Simulation summary

ordered InGa0.5Al0.5O3 [R3, no. 146] by DFT (PBE) → unit-cell edge length a 5.265 Å, c 13.80 Å, density ρ 6.353 g/cc, mean nearest-neighbour distance 1.976 Å, mean In–neighbor distance (6 nearest neighbors) 2.209 Å
ScInO3 [P63/mmc] by DFT (PBEsol) → unit-cell edge length a 3.431 Å, c 12.54 Å
Al2B3N5 [Cm, no. 8], zinc dopant on an aluminum site (site 1 of 2), 1 out of 6 by DFT (PBEsol) → unit-cell edge length a 9.103 Å, cell parameter along the b axis 2.716 Å, c 6.924 Å, avg. dopant–NN distance (4 neighbors) 1.936 Å, per-atom volume change ΔV/V0 0.222 %
FePS3 [C2/m] by rev-vdW-DF2 → unit-cell edge length a 5.832 Å, cell parameter along the b axis 10.15 Å, c 6.566 Å, density ρ 3.271 g/cc, mean nearest-neighbour distance 2.130 Å, conventional-cell β 107.1 ° [measured: a = 5.958, b = 10.31, c = 6.73 Å (powder X-ray diffraction, on the paper's own axes), density = 3.1 g/cm³ (X-ray density, X-ray diffraction)]
ordered Ga0.5Al0.5N [P3m1, no. 156], zinc dopant on an aluminum site, 11.1% Zn doping by DFT (PBEsol) → unit-cell edge length a 3.154 Å, c 5.106 Å, avg. dopant–NN distance (4 neighbors) 2.011 Å, per-atom volume change ΔV/V0 0.703 %
3C-carborundum by DFT (PBEsol) → unit-cell edge length a 4.364 Å, density ρ 3.204 g/cc, mean nearest-neighbour distance 1.890 Å, d_min (non-H atoms only) 1.890 Å [measured: a = 4.359 Å (3C, 300 K), density = 3.2 g/cm³ (3C, 300 K)]
aluminium antimonide [Cmc21, no. 36], tellurium dopant on an antimony site, 6.25% Te doping, +0.5% biaxial strain in the (11-20) plane by DFT (PBEsol) → unit-cell edge length a 4.349 Å, cell parameter along the b axis 7.570 Å, c 7.196 Å, avg. dopant–NN distance (4 neighbors) 2.763 Å, per-atom volume change ΔV/V0 0.327 %
anti-CdCl2-type cesium monoxide by DFT (PBEsol) → unit-cell edge length a 4.125 Å, c 20.65 Å, density ρ 4.614 g/cc, mean nearest-neighbour distance 2.820 Å, mean Cs–neighbor distance (3 nearest neighbors) 2.820 Å [measured: a = 4.25, c = 18.967 Å (anti-CdCl2 type), density = 4.65 g/cm³ (hexagonal, 298 K)]
1T-platinum(IV) selenide [P-3m1, no. 164] by DFT (PBEsol) → unit-cell edge length a 3.761 Å, c 4.858 Å [measured: a = 3.73, c = 5.07 Å (CdI2 type, X-ray diffraction)]
titanium orthosilicate [Cmmm, no. 65], silver dopant on a silicon site, 1 out of 4 by DFT (PBEsol) → unit-cell edge length a 6.314 Å, cell parameter along the b axis 6.329 Å, c 2.871 Å, avg. dopant–NN distance (6 neighbors) 2.043 Å, per-atom volume change ΔV/V0 4.861 %
BaSrTi2O6 [I4mm] by DFT (PBEsol) → unit-cell edge length a 5.550 Å, c 7.934 Å
NbSiC2 [P-4m2, no. 115] by DFT (PBEsol) → unit-cell edge length a 3.195 Å, c 4.792 Å
fluorite-type cobalt disilicide [Fm-3m, no. 225] by DFT (PBEsol) → unit-cell edge length a 5.313 Å, density ρ 5.098 g/cc, mean nearest-neighbour distance 2.301 Å, shortest interatomic distance 2.301 Å [measured: a = 5.365 Å (cubic), density = 4.9 g/cm³ (cubic, 298 K)]
ordered In0.5Ga0.5AlO3 [P1, no. 1] by DFT (r2SCAN) → unit-cell edge length a 3.046 Å, cell parameter along the b axis 5.926 Å, c 6.337 Å
Au2PbP2 [Cmcm, no. 63] by DFT (r2SCAN) → unit-cell edge length a 3.278 Å, cell parameter along the b axis 11.45 Å, c 11.25 Å [measured: a = 3.236, b = 11.371, c = 11.218 Å (diffraction, on the paper's own axes)]
CrAl5 [P6322, no. 182] by DFT (PBE) → unit-cell edge length a 4.829 Å, c 8.756 Å
BC8 elemental silicon, gallium on a lattice site, 1 out of 32 by DFT (r2SCAN) → unit-cell edge length a 6.645 Å, avg. dopant–NN distance (4 neighbors) 2.436 Å, per-atom volume change ΔV/V0 0.084 %
ordered AlAs0.875Sb0.125 [C2, no. 5], tin dopant on an arsenic site (site 1 of 4), 7.14% Sn doping by DFT (r2SCAN) → unit-cell edge length a 12.93 Å, cell parameter along the b axis 5.817 Å, c 11.51 Å, avg. dopant–NN distance (4 neighbors) 2.632 Å, per-atom volume change ΔV/V0 1.797 %
GeSiS4 [I-4], Ga substituting for Ge, 1 in 5 by DFT (PBE) → unit-cell edge length a 5.661 Å, c 9.047 Å, avg. dopant–NN distance (4 neighbors) 2.326 Å, per-atom volume change ΔV/V0 -0.653 %
ordered Zr0.5Ti0.5N [R-3m, no. 166], tungsten dopant on a zirconium site, 1 out of 7 by DFT (PBEsol) → unit-cell edge length a 3.087 Å, c 15.17 Å, avg. dopant–NN distance (6 neighbors) 2.217 Å, per-atom volume change ΔV/V0 -1.290 %
ordered Sn0.125Si0.375Ge0.5 [P1, no. 1], carbon dopant on a germanium site (site 1 of 4), 1 out of 16 by DFT (r2SCAN) → unit-cell edge length a 3.958 Å, cell parameter along the b axis 6.850 Å, c 6.882 Å, avg. dopant–NN distance (4 neighbors) 2.032 Å, per-atom volume change ΔV/V0 -4.190 %
ZrCuSi2 [P4/nmm, no. 129], germanium dopant on a silicon site (4-fold site), -1% biaxial strain in the (001) plane (indexed on the ordered cell), 1 in 16 by DFT (PBE) → unit-cell edge length a 3.673 Å, c 9.204 Å, avg. dopant–NN distance (4 neighbors) 2.480 Å, per-atom volume change ΔV/V0 0.261 %
Ga3Al3As3SbP2 [P31m, no. 157], zinc dopant on a gallium site, 1 out of 9 by DFT (r2SCAN) → unit-cell edge length a 6.932 Å, c 6.586 Å, avg. dopant–NN distance (4 neighbors) 2.453 Å, per-atom volume change ΔV/V0 -0.192 %
cobalt difluoride [P42/mnm, no. 136], indium dopant on a cobalt site, 1 out of 8 by DFT (PBEsol) → unit-cell edge length a 4.712 Å, c 3.205 Å, avg. dopant–NN distance (6 neighbors) 2.088 Å, per-atom volume change ΔV/V0 3.814 %